GaS in P63mc by PET-OMAD-S (machine-learned potential) (remark: doubtful: it includes the strain energy of another functional's geometry) => enthalpy of formation -0.66 eV atom⁻¹; vs experimental value: GaS (P63/mmc): formation enthalpy -1.09 eV/atom (298 K, thermochemical tables)
BaTaAsO2 in P4/mmm by DFT (LDA) => N(E) within ~0.2 eV of EF 0.216 states/eV per atom
Sn4S5Se3 in Cm, -3% biaxial strain in the (001) plane, other dimensions held by DFT-PBEsol => strain energy 15.00 meV/atom, mean in-plane normal stress in the tension-positive convention -3.473 GPa
WAl in Cmmm by DFT-PBEsol => frequency of the lowest Γ-point optical mode (negative values denote imaginary frequencies) 42.31 cm^-1
ReSSe in P-3m1 by PBE+D3(BJ) => density 9.157 g/cc, mean nearest-neighbour distance 2.434 angstrom, unit-cell parameter a 3.159 angstrom, unit-cell parameter c 12.48 angstrom, ⟨d⟩ from the Re site to its 6 NNs 2.471 angstrom
scheelite-type SmAsO4 by DFT-PBEsol => volume 12.2 Å^3/atom
trigonal Te in P3121, +2% biaxial strain in the (0001) plane, other dimensions held by PBEsol+D3(BJ) => strain energy 7.433 meV/atom, mean in-plane normal stress in the tension-positive convention 1.760 GPa
Cd2SSe in Cm, Cm order with 56% unlike pairs by Stillinger-Weber (force field) => E − E(Cm order, 44% unlike pairs) -1.251 meV/atom
Ge6SiO8 in P63mc by DFT-PBEsol => volume 15.9 Å^3/atom
Be3CdS2Se2 in R3m by PET-OMat-S (machine-learned potential) => bulk modulus B0 66 GPa
ZrN in P63/mmc by DFT (LDA) => enthalpy of formation -1.81 eV atom⁻¹; vs experimental value: ZrN (Fm-3m): formation enthalpy -87 kcal/mol (298 K)
CdMnCl4, sheet, +2% uniaxial strain in its plane, at right angles to a shortest lattice vector, other dimensions held by DFT-PBE (remark: doubtful) => electron effective mass m* 1.03 m_e
HfNF in F-43m by r2SCAN+D3(BJ)-ATM (remark: doubtful) => harmonic mean of the directional hole effective masses 1.294 m_e
PbGe5C6 in P3m1 by PBEsol+D3 (remark: doubtful: it includes the strain energy of another functional's geometry) => enthalpy of formation 0.68 eV atom⁻¹
InGaPAs in Pmm2 by PET-MAD-S 1.6+D3(BJ) (machine-learned potential) => volume 23.8 Å^3/atom
O3-NaVO2 by DFT-PBE (remark: not the ground state) => net magnetic moment μ 0.50 μ_B/atom